Computed values

Task: estimate the PBE result for a (110) surface slab of IrCuAl₂ (about 8 Å thick, with Ta for the outermost Al).
Answer: electronic density of states near the Fermi level (within about 0.2 eV) 0.629 states/eV per atom

Q: What does PBEsol give for a (1 1 0)-oriented VPdNi surface (space group Imm2) (6.5 Å film)?
A: The electronic density of states near the Fermi level (within about 0.2 eV) is 1.009 states/eV per atom.

Q: What does PBE give for the (110) surface of Ni (space group Fm-3m) (9.9 Å film)?
A: The electronic density of states near the Fermi level (within about 0.2 eV) is 1.760 states/eV per atom, the DOS spin polarization near E_F is -82.38 % and the maximum local spin moment is 0.766 μB.

Q: What does PBEsol give for a (1 0 0)-oriented YMnAl surface (space group P4/nmm) (4.2 Å film) (remark: doubtful)?
A: The electronic density of states near the Fermi level (within about 0.2 eV) is 0.893 states/eV per atom.

Task: estimate the r2SCAN result for a (001) surface slab of ordered Hf₀.₅Zr₀.₅Si (about 12 Å thick (on the ordered crystal's own axes)).
Answer: electronic density of states near the Fermi level (within about 0.2 eV) 0.538 states/eV per atom

Q: What does PBE give for Co₂B (space group I4/mcm)?
A: The electronic density of states near the Fermi level (within about 0.2 eV) is 1.026 states/eV per atom, the DOS spin polarization near E_F is -49.58 % and the maximum local spin moment is 1.047 μB.
Measurements on it find an ordered moment of 0.8 μB (tetragonal CuAl2-type, for Co).

Task: estimate the PBEsol+D3(BJ) result for CuPt-ordered InAs₀.₅Sb₀.₅ (space group R3m).
Answer: electronic density of states near the Fermi level (within about 0.2 eV) 0.042 states/eV per atom

Task: estimate the WC result for LuNi2B2C (space group I4/mmm).
Answer: electronic density of states near the Fermi level (within about 0.2 eV) 0.477 states/eV per atom